Computed values

C8H16CuN2O5 (Pmmn, No. 59) was studied in r2SCAN+rVV10 shifted to the HSE06 gap, where its refractive index at long wavelengths equals 1.66, its electronic permittivity equals 2.75, its refractive index at 589 nm equals 1.69, its birefringence at long wavelengths equals 0.030, its birefringence at 589 nm equals 0.062 and its Abbe number equals 27. C18H13BrS (P-1) was studied in r2SCAN+rVV10 shifted to the HSE06 gap, where its refractive index at long wavelengths equals 1.92, its electronic permittivity equals 3.68, its refractive index at 589 nm equals 2.00, its birefringence at long wavelengths equals 0.295, its birefringence at 589 nm equals 0.351 and its Abbe number equals 15. Within r2SCAN shifted to the HSE06 gap, GdAmV2O8 (I-4m2, No. 119) is found to have a refractive index at long wavelengths of 2.02, an electronic permittivity of 4.09, a refractive index at 589 nm of 2.07, a birefringence at long wavelengths of 0.150, a birefringence at 589 nm of 0.164 and a Abbe number of 26. Rb2CaSnO4 (I-4) was studied in r2SCAN shifted to the HSE06 gap, where its refractive index at long wavelengths equals 1.68, its electronic permittivity equals 2.84, its refractive index at 589 nm equals 1.71, its birefringence at long wavelengths equals 0.026, its birefringence at 589 nm equals 0.026 and its Abbe number equals 33. Within r2SCAN+rVV10 shifted to the HSE06 gap, Tl3Pb2NbS6 (C2/m) is found to have a refractive index at long wavelengths of 3.57, an electronic permittivity of 12.8, a refractive index at 589 nm of 3.86, a birefringence at long wavelengths of 0.137, a birefringence at 589 nm of 0.282 and an onset of direct absorption at 1 per μm of 1.36 eV. HoAl3C3 (P6_3/mmc, No. 194) was studied in r2SCAN shifted to the HSE06 gap, where its refractive index at long wavelengths equals 3.04, its electronic permittivity equals 9.26, its refractive index at 589 nm equals 3.69, its birefringence at long wavelengths equals 0.128, its birefringence at 589 nm equals 0.563 and its onset of direct absorption at 1 per μm equals 1.73 eV. Within r2SCAN+rVV10 shifted to the HSE06 gap, CsTmZnSe3 (Cmcm) is found to have a refractive index at long wavelengths of 2.29, an electronic permittivity of 5.25, a refractive index at 589 nm of 2.41, a birefringence at long wavelengths of 0.114, a birefringence at 589 nm of 0.144 and a Abbe number of 14. Within r2SCAN shifted to the HSE06 gap, TlNpWO6 (C2/m, No. 12) is found to have a refractive index at long wavelengths of 2.16, an electronic permittivity of 4.67, a refractive index at 589 nm of 2.27, a birefringence at long wavelengths of 0.027, a birefringence at 589 nm of 0.046 and an onset of direct absorption at 1 per μm of 2.57 eV. Within r2SCAN shifted to the HSE06 gap, titanium niobate (TiNb2O7) (Cm, No. 8) is found to have a refractive index at long wavelengths of 2.19, an electronic permittivity of 4.80, a refractive index at 589 nm of 2.27, a birefringence at long wavelengths of 0.039, a birefringence at 589 nm of 0.043 and a Abbe number of 21. As measured, TiNb2O7 (alloy, C2/m) has a refractive index of 2.37 (at 589 nm, spectroscopic ellipsometry). Within r2SCAN+rVV10 shifted to the HSE06 gap, In2Se2S (C2/m) is found to have a refractive index at long wavelengths of 2.64, an electronic permittivity of 6.98, a refractive index at 589 nm of 2.97, a birefringence at long wavelengths of 0.182, a birefringence at 589 nm of 0.149 and an onset of direct absorption at 1 per μm of 2.20 eV. Within r2SCAN+rVV10 shifted to the HSE06 gap, Sr6BiSb2P (P2_1/c, No. 14) is found to have a refractive index at long wavelengths of 2.84, an electronic permittivity of 8.05, a refractive index at 589 nm of 3.61, a birefringence at long wavelengths of 0.072, a birefringence at 589 nm of 0.363 and an onset of direct absorption at 1 per μm of 1.40 eV. Ca4H6O (P4_2/nmc, No. 137) was studied in r2SCAN shifted to the HSE06 gap, where its refractive index at long wavelengths equals 1.81, its electronic permittivity equals 3.27, its refractive index at 589 nm equals 1.86, its birefringence at long wavelengths equals 0.011, its birefringence at 589 nm equals 0.013 and its Abbe number equals 21.